Simulation summary

Measurements on GeO2 (rutile, P42/mnm) at ambient pressure find a band gap of 4.68 eV. PBEsol predicts that rutile germanium(IV) oxide (at 6 GPa) has a calculated minimum direct band gap of 1.863 eV.

GW (G0W0 from PBE) predicts that ordered W0.5Mo0.5O3 (No. 38) (uniaxial strain ∥ [010]: +3%) has a calculated minimum direct band gap of 2.914 eV.

HSEsol gives O6Si2Sn (No. 21) (keeping the GeSi2O6 lattice) a calculated minimum direct band gap of 5.045 eV.

PBEsol predicts that Al2As3GaIn3P3 (No. 8) has a calculated minimum direct band gap of 0.941 eV.

HSE06@PBE gives Al3In2N6Y (No. 8) a calculated minimum direct band gap of 2.689 eV.

HSEsol gives ordered Sn0.5Ge0.25Si0.25O2 (No. 35) a calculated minimum direct band gap of 3.218 eV.

HSE06@PBE gives LaNaO6Sn2 (No. 25) a calculated minimum direct band gap of 4.136 eV.

HSE06@PBE gives ordered In0.5Al0.5P0.5Sb0.5 (No. 25) (uniaxial strain ∥ [001]: -2%) a calculated minimum direct band gap of 0.926 eV.

When unstrained GaP0.4As0.6 (alloy, F-43m) is measured, the band gap is 1.91 eV (300 K). PBEsol gives ordered GaP0.4As0.6 (No. 44) (uniaxial strain ∥ [010]: -1%) a calculated minimum direct band gap of 0.953 eV.

In the lab, unstrained SiC (3C, F-43m) shows a smallest direct gap of 6.0 eV (298 K). rev-vdW-DF2 gives wurtzite carborundum (-2.25% axial strain along [11-20] at fixed cross-section) a calculated minimum direct band gap of 4.164 eV.

HSE06@PBE gives Be3ZnO4 (Pm) a calculated minimum direct band gap of 5.704 eV.

r2SCAN+rVV10 gives ordered PbS0.125Se0.875 (No. 38) (+2% axial strain along [100] at fixed cross-section) a calculated minimum direct band gap of 0.597 eV.